Computed values

[MACE-MPA-0 (machine-learned potential)] Fe2 Ga1 Mn1 (I4/mmm, no. 139), (001) in-plane biaxial strain of +2.25%: V/N = 12.1 A^3/atom
[MACE-MPA-0 (machine-learned potential)] In3 N6 Sc2 Y1 (Cm, no. 8), (001) in-plane biaxial strain of +2.4%: V/N = 13.2 A^3/atom
[r²SCAN] Hg1 Se1 Sn1 Te1 (Pmm2, no. 25), uniaxial [001] strain of -3%: theoretical bandgap = 0.00 eV
[GGA-PBE] Cd1 N2 Si1 (P3m1, no. 156) (remark: without LO-TO splitting): maximum zone-center phonon frequency (no LO-TO splitting) = 1040 1/cm
[GGA-PBEsol] galena (PbS) (Fm-3m), at 3 GPa: V/N = 24.4 A^3/atom; vs experiment: PbS (Fm-3m) at ambient pressure: volume = 25.86 Å³/atom (120 K, diffraction)
[PET-OMAD-S (machine-learned potential)] cubic SrTiO3 (Pm-3m), +0.8% biaxial strain in the (001) plane: V/N = 11.9 A^3/atom; vs experiment: unstrained SrTiO3 (Pm-3m): volume = 11.91 Å³/atom (diffraction)
[r2SCAN+rVV10] Bi2 Ge3 Te6 (R3m, no. 160), (0001) in-plane biaxial strain of -0.5%: V/N = 30.4 A^3/atom; vs experiment: unstrained Bi2 Ge3 Te6 (R3m): volume = 28.37 Å³/atom (diffraction)
[GGA-PBE] Se1 Te1 Zr1, two-dimensional crystal: density of electronic states g(E) within roughly 0.2 eV on either side of the Fermi level = 0.212 states/eV per atom
[GGA-PBE] cubic PbHfO3 (Pm-3m): V/N = 14.4 A^3/atom; vs experiment: PbHfO3 (Pbam): volume = 14.12 Å³/atom (diffraction)
[GGA-PBE] Ga1 Ge2 In1 Te5 (P3m1, no. 156) (remark: doubtful: it includes the strain energy of another functional's geometry): formation energy = -0.14 eV per atom
[GGA-PBE] Cd2 Mg1 S1 Se2 (I-4m2, no. 119): formation energy = -0.84 eV per atom
[GGA-PBEsol] Bi2GaInS6 (P-6m2), -1.5% uniaxial strain along [0001]: E(ε) − E(0) = 0.860 meV/atom, tension-positive uniaxial stress = -0.696 GPa